Simulation summary

crystal, space group, case, theory, remark, result, experimental value
scandium telluride (Sc₄Te₃), R3̄m, lattice fixed to that of Sc₄Se₃, r2SCAN+rVV10, -, average nearest-neighbor distance 2.734 Å; average Te-site bond length (6 nearest neighbors) 2.741 Å, -
Mg2Sc2MoWO8, C2/m, -1.5% uniaxial strain along [010], HSE06, not the ground state, theoretical smallest valence-to-conduction band gap at the same k-point 2.007 eV; maximum spin magnetic moment on a single atom 1.726 μ_B; E_strain 1.837 meV atom⁻¹; tension-positive uniaxial stress -3.390 GPa, -
scheelite-type lutetium orthovanadate, I4₁/a, under +3% shear between [100] and [001], r²SCAN, -, static k value 16.0, -
cobalt nickel magnesium nitride (Co₂NiMgN), P4/mmm, -, PET-OMat-S (machine-learned potential), -, volume 11.0 Å³/atom, -
zirconium vanadium tantalum nitride (ZrV₂TaN₄), P2/m, -, SevenNet-0 (machine-learned potential), -, formation enthalpy -1.14 eV atom⁻¹, -
cesium zinc scandium fluoride (CsZnScF₆), P312, -, r²SCAN, -, "lowest zone-center optical phonon frequency (negative if imaginary) 58.89 cm⁻¹; ε∞ (isotropic average) 2.049; n_avg (long-wavelength limit, mean over directions) 1.431; Δn (ne − no) -0.033", -
sodium indium phosphide (Na₃InP₂), Ibam, -3% equibiaxial strain in (001), PET-OMat-S (machine-learned potential), -, E_strain 5.809 meV atom⁻¹; average of the two in-plane principal stresses (tension taken as positive) -1.145 GPa, -
RbInO2, R3m, on the lattice of KInO2, HSE06, -, theoretical VBM–CBM gap 4.05 eV, -
cerium copper germanide (CeCuGe), P6₃/mmc, -0.8% equibiaxial strain in (0001), HSE06, -, density of states N(E) averaged over approximately EF ± 0.2 eV 0.151 states/eV per atom; spin polarisation in the vicinity of the Fermi level 48.06 %; maximum spin magnetic moment on a single atom 0.998 μ_B; E_strain 1.681 meV atom⁻¹; average of the two in-plane principal stresses (tension taken as positive) -1.565 GPa, "unstrained CeCuGe (P63/mmc): ordered moment = 1.11 μB (for Ce, 1.5 K, neutron powder diffraction)"
beta-tellurium trioxide, -, -, rMS-RPBEl, -, theoretical smallest valence-to-conduction band gap at the same k-point 1.413 eV, -
niobium nickel germanide (NbNi₆Ge), P6̄m2, -, SevenNet-l3i5 (machine-learned potential), -, volume 11.9 Å³/atom, -
barium gold silicide (BaAuSi), Pmma, -, PBEsol, doubtful, density of states N(E) averaged over approximately EF ± 0.2 eV 0.419 states/eV per atom, -
anatase-type tin dioxide, -, -, SevenNet-l3i5 (machine-learned potential), -, volume 14.2 Å³/atom, SnO2 (P42/mnm): volume = 11.91 Å³/atom (diffraction)
Ta₃VW₄ intermetallic, Cmmm, -, r²SCAN, -, formation enthalpy -0.05 eV atom⁻¹, -
ZnAl₂SeTe₃, P1, -, PET-MAD-S 1.6+D3(BJ) (machine-learned potential), -, formation enthalpy -0.66 eV atom⁻¹, -
NiRu₃Cu₈ intermetallic, P3̄m1, -, PET-OMat-S (machine-learned potential), without LO-TO splitting, ω_max(Γ) 245 cm⁻¹, -
CdZnSn, P63mc, -, PBEsol, -, volume 22.1 Å³/atom, -
zirconium titanium vanadium carbide (Zr₂Ti₃VC₆), P4/mmm, -, PET-MAD-S 1.6 (machine-learned potential), -, bulk modulus 226 GPa, -
MgCdO2, Pmmn, -, mBJ, -, electron effective mass 0.35 m_e, -
Cu₂ZnIn₂Se₃S₂, Cm, -, SevenNet-0 (machine-learned potential), -, polycrystalline transverse sound velocity 1.867 km/s; Debye temperature from elastic wave velocities 217.9 K, -
Ba2CrNbO6, Fm-3m, -, HISS, not the ground state, volume 12.8 Å³/atom, -
zinc mercury sulfide (ZnHg₃S₄), Amm2, -, HSE06, -, volume 24.4 Å³/atom, -
Hg₃ZnSTe₃, R3m, -, LDA, -, polycrystalline shear modulus in the Voigt-Reuss-Hill approximation 15.40 GPa; VRH Young's modulus 42.00 GPa; elastic modulus C11 77.30 GPa; elastic modulus C12 43.51 GPa; elastic modulus C13 33.75 GPa; elastic modulus C33 83.83 GPa, -
VSn₃ intermetallic, I4/mmm, -, SevenNet-0 (machine-learned potential), -, lowest zone-center optical phonon frequency (negative if imaginary) -86.11 cm⁻¹, -